DFT results

According to PET-MAD-S 1.6 (machine-learned potential), GaAlAsP in Pm (-1.5% uniaxial strain along [010]) has a strain-induced change in total energy of 1.694 meV per atom and a uniaxial stress σ (positive in tension) of -1.736 GPa. According to LDA, trigonal ordered Mo0.5W0.5Te2 in P-3m1 (remark: doubtful: it includes the strain energy of another functional's geometry) has an E_form of -0.19 eV/atom. At the PBE level, monoclinic LiScN2O7 in C2 shows an electron band mass of 1.28 mₑ. According to PBEsol, trigonal Zn2AsBr in P3m1 (ε_biax = +3% in the (11-20) plane) has a calculated energy gap of 0.00 eV. According to LDA, rhombohedral GaAl6N7 in R3m ((0001)-plane biaxial strain: +3%, cell clamped out of plane) has an electron band mass of 0.38 mₑ. At the PBEsol level, hexagonal Na2Be3S4 in P-6m2 ((0001)-plane biaxial strain: +2.4%, cell clamped out of plane) shows a calculated energy gap of 2.44 eV. According to r2SCAN, tetragonal Cs2LiBiCl6 in P4/mmm (remark: doubtful: it includes the strain energy of another functional's geometry) has an E_form of -1.77 eV/atom. According to HSE06, triclinic In4Al2As5Sb in P1 has a calculated minimum vertical band gap of 0.519 eV. According to HSE06, Ta4NbP5 in P-6m2 has a calculated energy gap of 0.00 eV. According to PBE+D3, rhombohedral gallium phosphide in R-3m has a mean atomic volume of 21.0 A^3/atom. In the lab, GaP (F-43m) shows a volume of 20.24 Å³/atom (diffraction). According to SCAN, cubic cobalt monosilicide in Fm-3m has a DOS within ~0.2 eV of E_F of 0.627 states/eV per atom and a mean carrier speed at the Fermi energy of 5.110 10⁵ m/s. At the PET-OMat-S (machine-learned potential) level, hexagonal TaWCo6 in P-6m2 shows a lowest zone-centre optic mode frequency (negative when imaginary) of 98.95 cm-1.